Calculations on rhombohedral In4NP3(11-20) surface in R3m (4.1 Å film) with DFT (PBEsol) yield an ionization energy of 5.4 eV.
With DFT (PBE), we obtain for AlSb(110) surface (6.6 Å film) an ionization energy of 4.9 eV. In the lab, it shows an ionisation energy of 5.22 eV ((110) face).
With revPBE, we obtain for trigonal Zn2STe(11-20) surface in P3m1 (6.1 Å film) an ionization energy of 5.5 eV.
With DFT-LDA, we obtain for orthorhombic In2GaN3(100) surface in Cmc2_1 (5.2 Å film) an ionization energy of 5.2 eV.
Calculations on a sheet of monoclinic W2CrMoO12 in Cm (1 layer) with r2SCAN+rVV10 (remark: doubtful) yield an ionization energy of 8.3 eV.
Calculations on monoclinic Ba2BiTaO6(010) surface (6.1 Å film) with r2SCAN meta-GGA yield an ionization energy of 5.5 eV.
With HSE06 hybrid DFT, we obtain for a sheet of Bi5SbTe9 an ionization energy of 5.6 eV.
Calculations on orthorhombic HfZrO4(100) surface in Pmmn (7.1 Å film) with DFT (PBEsol) yield an ionization energy of 5.8 eV.
With DFT (PBE), we obtain for GaAs(110) surface (8.0 Å film) an ionization energy of 4.9 eV. When it is measured, the ionisation energy is 5.5 eV (zinc blende, single crystal, (110) face, cleaved in UHV).
Calculations on the (11-20) surface of Sn2CGe in R3m (7.9 Å film) with DFT (PBE) yield an ionization energy of 4.2 eV.
Calculations on tetragonal Al5P2As3(100) surface in I-4m2 (7.9 Å film) with DFT (PBEsol) yield an ionization energy of 5.5 eV.
Calculations on a sheet of WS2 with DFT-LDA yield an ionization energy of 6.1 eV.